DFT results

r2SCAN+rVV10 gives a neutral Se vacancy in Ca3LaAsSe3 (I-43m) a change in net magnetic moment per vacancy of 0.98 μB.

r2SCAN+rVV10 gives stannite Cu2CdGeSe4 (I-42m) a G of 24 GPa and a modulus of elasticity of 65 GPa.

DFT-r2SCAN gives tetragonal Lu3Mg2GaGe2O12 (I41/acd, tetragonal) a net spin moment of 0.00 μB per atom.

DFT-r2SCAN predicts that a (010)-oriented surface of orthorhombic ScNiB3 (Cmcm, orthorhombic) (remark: on (010), S nearest to Ni, H to B) has a ΔE‡_diss(H2S*, r²SCAN) of 0.34 eV and a H2S dissociation TS energy (r2SCAN) of -0.47 eV.

r2SCAN+rVV10 predicts that cubic indium (Pm-3n, cubic) has a ρ_calc of 7.23 g/cm³, an energy above the lowest-energy combination of other phases of 49 meV/atom, a crystal binding energy relative to isolated atoms of 2.60 eV atom⁻¹ and a density of states at the Fermi level of 0.44 per eV per atom. In the lab, In (distorted fcc, I4/mmm) shows a density of 7.3 g/cm³. In the lab, In (tetragonal, I4/mmm) shows a cohesive energy of 2.52 eV per atom.

DFT-r2SCAN gives orthorhombic MoReIr2 (Cmcm, orthorhombic) an average volume per atom of 14.5 Å^3/atom.

DFT-HSE06 gives wurtzite indium phosphide (P63mc, hexagonal) a calculated smallest valence-to-conduction band separation at the same k-point of 1.48 eV. In experiments on InP (P63mc), the band gap is 1.42 eV (nanostructure, 300 K, photoluminescence).

DFT-r2SCAN gives a (001)-oriented surface of orthorhombic NiPbBi2 (Pnma, orthorhombic) (ISPIN = 1) a specific surface energy of 0.16 J m⁻².

DFT-r2SCAN predicts that tetragonal Li3Cd28VSe32 (P-42m, tetragonal) has a formation energy per atom of -0.78 eV atom⁻¹.

r2SCAN+D4 gives orthorhombic zirconium pentatelluride (Cmcm, orthorhombic) a net spin moment of 0.00 μB per atom.

DFT-r2SCAN gives orthorhombic NiPt2Si3 (P212121, orthorhombic) a net spin moment of 0.00 μB per atom.

DFT-r2SCAN gives tetragonal Zr2NbN3 (I4/mmm, tetragonal) an average volume per atom of 11.6 Å^3/atom.